{"formula": "Sn2Ge5C", "sg": "P3m1", "xc": "MS2", "DOS within ~0.2 eV of E_F [states/eV per atom]": 0.083}
{"formula": "LiAuS2", "sg": "P-1", "case": "P-1 order with 46% unlike pairs", "xc": "HSE06@PBE", "theoretical E_gap [eV]": 1.01}
{"formula": "Sr", "sg": "Im-3m", "experimental value": "Sr (Fm-3m): volume = 56.32 Å³/atom (diffraction)", "xc": "DFT (PBEsol)", "atomic volume [Å³/atom]": 51.2}
{"formula": "AsFe2LaN", "sg": "Cmcm", "xc": "MS2", "DOS within ~0.2 eV of E_F [states/eV per atom]": 0.588}
{"formula": "Ge3SiO8", "sg": "R-3", "case": "-3% biaxial strain in the (10-10) plane", "xc": "DFT-LDA", "atomic volume [Å³/atom]": 7.9}
{"formula": "ordered Mg3P1.5As0.5", "sg": "R-3m", "xc": "PET-OMAD-S (machine-learned potential)", "heat of formation [eV/atom]": -0.46}
{"formula": "CdBeH2F2", "sg": "Cmmm", "xc": "PBE+D3(BJ)", "heat of formation [eV/atom]": -1.15}
{"formula": "CaCdClP", "sg": "Pmm2", "xc": "DFT (PBE)", "lattice constant a [angstrom]": 4.407, "unit-cell edge length b [angstrom]": 5.163, "unit-cell edge length c [angstrom]": 4.275, "mass density [g/cc]": 3.737, "average nearest-neighbour interatomic distance [angstrom]": 2.628}
{"formula": "Cd2Co2N", "sg": "Cmmm", "xc": "DFT (PBEsol)", "remark": "not the ground state", "atomic volume [Å³/atom]": 13.1}
{"formula": "Sr2HfZrO6", "sg": "Fm-3m", "xc": "GW (G0W0 from PBE)", "theoretical E_g (direct) [eV]": 5.100}
{"formula": "ordered Ge0.125Si0.875C", "sg": "R3m", "xc": "GFN1-xTB (tight binding)", "theoretical E_gap [eV]": 2.12}
{"formula": "CuLiSn2", "sg": "P-3m1", "xc": "DFT (PBEsol)", "DOS within ~0.2 eV of E_F [states/eV per atom]": 0.346, "average Fermi velocity [10⁵ m/s]": 9.208}
{"formula": "GeN4Si2Zn", "sg": "I-4", "case": "-3% uniaxial strain along [001], other dimensions held", "xc": "DFT (PBEsol)", "average nearest-neighbour interatomic distance [angstrom]": 1.841, "minimum first-shell distance around Ge [angstrom]": 2.236, "longest Ge–X distance (X = first-shell neighbor) [angstrom]": 2.236}
{"formula": "NaAg4Sb2", "sg": "R-3m", "xc": "PET-OMAD-S (machine-learned potential)", "heat of formation [eV/atom]": -0.08}
{"formula": "LiNaNbSe2", "sg": "P3m1", "xc": "LDA (VWN)", "theoretical E_gap [eV]": 0.00}
{"formula": "NaCl-type lanthanum monosulfide", "experimental value": "bulk modulus = 83 GPa (fcc)", "xc": "DFT (r2SCAN)", "compression modulus [GPa]": 85}